Computed values

At the r2SCAN+rVV10 level, tetragonal La4PTe3 (space group I4/mmm, no. 139) shows an absorption of a small sphere in water (400 to 700 nm) of 11 μm²/μm³ and an absorption of a small sphere in water (700 to 1350 nm) of 24 μm²/μm³.

According to r2SCAN+SOC, monoclinic Cl4CsK2Tl (space group P2/m, no. 10) has a valence spin splitting of 0.00 meV, a valence spin splitting coefficient α of 0.00 eV Å, a conduction spin splitting of 0.00 meV and a conduction spin splitting coefficient α of 0.00 eV Å.

According to DFT-r2SCAN, orthorhombic Ir2Ni (space group Cmcm, no. 63) has a largest spin moment within a sphere of 0.33 μB.

According to r2SCAN+rVV10, monoclinic Cu(NH3)2CO3 (space group P21/c, no. 14) has a gap slope with pressure of 2.5 meV/GPa, a computed gap slope with log volume of -0.08 eV, a computed least direct gap slope with log volume of -0.08 eV, a log moment slope with log volume of 0.05 and a hydrostatic bulk modulus of 29.6 GPa.

At the DFT-r2SCAN level, cubic AlSnTa6 (space group Pm-3, no. 200) shows a mean Bader basin volume (Ta) of 18.2 Å³, a mean Bader basin volume (Al) of 13.4 Å³ and a mean Bader basin volume (Sn) of 21.2 Å³.

According to DFT-r2SCAN, tetragonal CaMg9Rh2 (space group I41/amd, no. 141) has a plasma frequency of 3.38 eV, a rms Fermi velocity of 4.85 ×10⁵ m/s, a resistivity times mean free path of 22.3 ×10⁻¹⁶ Ω m², a lowest plasma frequency of 3.19 eV, a highest plasma frequency of 3.72 eV and a resistivity times mean free path along best axis of 18.7 ×10⁻¹⁶ Ω m².

According to r2SCAN+U, Sr3CrNb2O9 (space group P-3m1) has a volume of 12.6 Å³ per atom.

In the lab, Ag2GeS3 (Cmc21) shows a smallest direct gap of 2.13 eV (powder, UV-vis diffuse reflectance) and a band gap of 2.04 eV (powder, UV-vis diffuse reflectance). According to DFT-HSE06, orthorhombic Ag2GeS3 (space group Cmc21, no. 36) has a computed least direct gap of 1.80 eV and a computed band gap with spin-orbit coupling of 1.62 eV.

According to DFT-r2SCAN, monoclinic Ba6FSn2 (space group P21/c, no. 14) has a nearest neighbours (Ba–F) of 2.72 Å and a nearest neighbours (Ba–Sn) of 3.53 Å.

According to DFT-r2SCAN, monoclinic C6Nb2Sc3Ta (space group C2/m, no. 12) has a mean interband ε2 from 800 to 2500 nm of 27.

According to r2SCAN+rVV10 shifted to the HSE06 gap, monoclinic KLiS4W (space group P21/m, no. 11) has a refractive index at 589 nm (at 14° from c) of 2.44, a refractive index at 589 nm (along b) of 2.49 and a refractive index at 589 nm (at 30° from a) of 2.57.

At the r2SCAN+rVV10 level, triclinic C11H19NO6 (space group P-1, no. 2) shows a computed least direct gap of 5.14 eV.

At the r2SCAN+rVV10 level, La2MgSb4 (space group P-4m2) shows a states at the Fermi level per eV per atom of its element (La 5d) of 0.16, a states at the Fermi level per eV per atom of its element (La 4f) of 0.044, a states at the Fermi level per eV per atom of its element (Sb 5s) of 0.016 and a states at the Fermi level per eV per atom of its element (Sb 5p) of 0.26.

According to DFT-r2SCAN, orthorhombic CrFe5Rh6 (space group Immm, no. 71) has a states at the Fermi level per eV per atom of its element (Cr 3d) of 0.87, a states at the Fermi level per eV per atom of its element (Fe 3d) of 0.54 and a states at the Fermi level per eV per atom of its element (Rh 4d) of 0.26.

According to r2SCAN+U+rVV10, Tl6Mn3Br14 (space group P1) has a net spin moment (with spin-orbit coupling) of 5.00 μB per formula unit.

At the DFT-r2SCAN level, rhombohedral C3Ga2Ti5 (space group R-3m, no. 166) shows an absorption of a small sphere in water (400 to 700 nm) of 13 μm²/μm³ and an absorption of a small sphere in water (700 to 1350 nm) of 5.4 μm²/μm³.

According to DFT-r2SCAN, tetragonal CaCu6Ga2 (space group P4/mmm, no. 123) has an interband ε2 (0.5 eV) of 112, an interband ε2 (0.75 eV) of 64, an interband ε2 (1 eV) of 29, an interband ε2 (1.25 eV) of 21, an interband ε2 (1.5 eV) of 15 and an interband ε2 (2 eV) of 11.

According to DFT-r2SCAN, CoNiB (space group Fdd2) has a computed band gap of 0.00 eV.

According to DFT-r2SCAN, tetragonal AlCu2MnSe4 (space group I-4, no. 82) has a formation energy of -0.66 eV per atom.

At the DFT-r2SCAN level, SrMgZrPt2 (space group I-4m2) shows a states at Fermi level with spin-orbit coupling of 0.67 per eV per atom.

At the DFT-r2SCAN level, Sc4Co2CuZn (space group R-3m) shows an electrons per atom (filled shells, Sc 3d) of 2.0, a band centre from the Fermi level (filled shells, Sc 3d) of -1.68 eV, an electrons per atom (filled shells, Co 3d) of 7.9, a band centre from the Fermi level (filled shells, Co 3d) of -1.89 eV, an electrons per atom (filled shells, Cu 3d) of 9.7 and a band centre from the Fermi level (filled shells, Cu 3d) of -3.37 eV.

At the r2SCAN+rVV10 level, orthorhombic ClO2Pa (space group Cmcm, no. 63) shows a formation energy of -3.41 eV per atom.

According to DFT-r2SCAN, tetragonal PdTiZn (space group I4mm, no. 107) has a plasma frequency of 2.67 eV, a rms Fermi velocity of 2.94 ×10⁵ m/s, a resistivity times mean free path of 21.1 ×10⁻¹⁶ Ω m², a lowest plasma frequency of 1.92 eV, a highest plasma frequency of 2.98 eV and a resistivity times mean free path along best axis of 17.2 ×10⁻¹⁶ Ω m².

At the DFT-r2SCAN level, orthorhombic IrNiTa (space group Cmcm, no. 63) shows a nearest neighbours (Ni–Ni) of 2.43 Å, a nearest neighbours (Ni–Ir) of 2.57 Å and a nearest neighbours (Ta–Ir) of 2.62 Å.

According to DFT-r2SCAN, tetragonal Co4Fe3Rh (space group P4/mmm, no. 123) has a width of hyperbolic range of 0.00 eV and a mean interband ε2 from 800 to 2500 nm of 33.

At the r2SCAN+U level, tetragonal Cs2O7SrU2 (space group I4/mmm, no. 139) shows an electron density of states mass of 11 m_e, an effective density of conduction states at 300 K of 8.7e+20 per cm³, a distance to the next conduction band of its spin of 0.00 eV, a hole density of states mass of 40 m_e, an effective density of valence states at 300 K of 6.3e+21 per cm³ and a distance to the next valence band of its spin of 0.00 eV.

According to DFT-r2SCAN, NiAs-type CrTe (space group P63/mmc, no. 194) has a field gradient Vzz (Cr) of -0.16 ×10²¹ V/m², a field gradient's asymmetry (Cr) of 0.12, a quadrupole coupling size (Cr) of 0.563 MHz, a highest NQR line (Cr) of 0.282 MHz, a field gradient Vzz (Te) of -3.12 ×10²¹ V/m² and a field gradient's asymmetry (Te) of 0.00.

According to DFT-r2SCAN, rhombohedral Mg2Si2SrZn2 (space group R-3m, no. 166) has a states at the Fermi level per eV per atom of its element (Sr 4d) of 0.45, a states at the Fermi level per eV per atom of its element (Zn 3d) of 0.008 and a states at the Fermi level per eV per atom of its element (Si 3p) of 0.13.

At the DFT-r2SCAN level, Ba8Pd3Au2 (space group Cmmm) shows a states at Fermi level with spin-orbit coupling of 0.65 per eV per atom.

At the DFT-r2SCAN level, trigonal Al2O7Sb2Tl2 (space group P-3m1, no. 164) shows an electron density of states mass of 0.89 m_e, an effective density of conduction states at 300 K of 2.1e+19 per cm³, a distance to the next conduction band of 0.99 eV, a hole mass of 8.1 m_e, a hole density of states mass of 21 m_e and an effective density of valence states at 300 K of 2.4e+21 per cm³.

According to r2SCAN+U, monoclinic Ca2K3O6U (space group C2/m, no. 12) has an electron effective mass of 8.60 electron masses.

According to r2SCAN+U, trigonal Ac3FeGa2O9 (space group P-3m1, no. 164) has a sizes of spin moments (with spin-orbit coupling, Fe) of 3.97 μB.